First-principles data

LaMnFeSn2 in I-4m2, tetragonal | LAK (remark: not the ground state; doubtful: it includes the strain energy of another functional's geometry) | ΔEf: -0.23 eV/atom
Ba2Rh2Zn in R-3m | DFT (r2SCAN) | DOS within ~0.2 eV of EF: 0.669 states/eV per atom
Si6SnC2Ge3 in Fmm2, orthorhombic | hybrid DFT (HSE06) | conduction-band effective mass: 0.24 mₑ
ZrNb4 in C2/m | DFT (r2SCAN) | min. optical phonon freq. at Γ (imag. as negative): 44.08 cm-1
Ga2PN in P4/mmm, +1.2% biaxial strain in the (001) plane | DFT-PBEsol | min. optical phonon freq. at Γ (imag. as negative): -246.7 cm-1
Ba4N2FCl in R-3m, rhombohedral | DFT (r2SCAN) | cell volume per atom: 25.3 Å^3/atom
Ba3SrAg4Se6 in Cm, monoclinic, -1.5% biaxial strain in the (100) plane, other dimensions held | hybrid DFT (HSE06) | ⟨dNN⟩: 2.842 Å | minimum distance from Sr to its nearest neighbors: 3.075 Å | longest center-to-vertex distance in the Sr coordination polyhedron: 3.183 Å
hexagonal Pt2Si | MACE-MPA-0 (machine-learned potential) | ΔEf: -0.62 eV/atom [measured: Pt2Si (I4/mmm): formation enthalpy = -213.4 kJ/mol]
WMn2Pt in P4/mmm, tetragonal, +1.6% uniaxial strain along [110] | DFT-PBEsol (remark: without LO-TO splitting) | top zone-centre optical mode: 263 cm-1
HfZr2C3 in P3m1, trigonal, +0.8% biaxial strain in the (0001) plane | hybrid DFT (HSE06) | min. optical phonon freq. at Γ (imag. as negative): 81.72 cm-1
2H-WS2 | rev-vdW-DF2 (remark: without LO-TO splitting) | top zone-centre optical mode: 433 cm-1 [measured: highest zone-centre phonon = 438 cm⁻¹ (at 300 K, by infrared reflectance, on a pressed pellet)]
ordered Na0.5Li1.5Te in P-4m2, tetragonal | rMGGAC | mh* (harmonic average over directions): 0.664 mₑ
LiNaSO4 in I-4 | DD-RSH-CAM | theoretical band gap Eg: 11.19 eV
ordered Zn0.5Cd0.5Te in P-4m2, tetragonal, 1 + 1 superlattice | hybrid DFT (HSE06) | theoretical band gap Eg: 1.75 eV
LaPtSb in Cmcm, orthorhombic | MACE-MPA-0 (machine-learned potential) | highest Γ-point phonon frequency of the simulation cell: 174.6 cm-1
NiAl in Pmmn | PBEsol+DMFT | maximum long-time d-shell magnetic moment in the paramagnetic phase: 0.052 Bohr magnetons | instantaneous d-shell moment (maximum over sites): 0.965 Bohr magnetons | quasiparticle mass enhancement: 1.221